Simulation summary

- SrCaTi₂O₆ (space group #44): PBEsol atomic volume 11 Å³/atom
- ZrTaP (space group #189): r2SCAN atomic volume 17 Å³/atom
- BaSr₃Hf₄O₁₂ (space group #123): MACE-MPA-0 (machine-learned potential) atomic volume 14 Å³/atom
- PtPd (space group P-6m2): PBEsol atomic volume 15 Å³/atom
- MoVC (space group #11): HSE06 atomic volume 11 Å³/atom
- BeCd4STe4 (space group Imm2): HSE06 atomic volume 30 Å³/atom
- Y₃GeSe₂ (space group #12): PBEsol atomic volume 24 Å³/atom
- Mg₂CdZn₂Te₅ (space group #160): PET-OMat-S (machine-learned potential) atomic volume 33 Å³/atom
- NiSb2 (space group Fm-3m): optB88-vdW atomic volume 22 Å³/atom; vs lab value: NiSb2 (Pnnm): volume 19.00 Å³/atom (diffraction)
- RuO₂ (space group #136), +1% axial strain in the [100] direction: r2SCAN atomic volume 10 Å³/atom; vs lab value: unstrained RuO2 (P42/mnm): volume 10.45 Å³/atom (diffraction)
- Ga₆Se₅S (space group #156), at 3 GPa: r2SCAN+D3(BJ) atomic volume 22 Å³/atom
- CaNiPdSi₂ (space group #119): HSE06 atomic volume 16 Å³/atom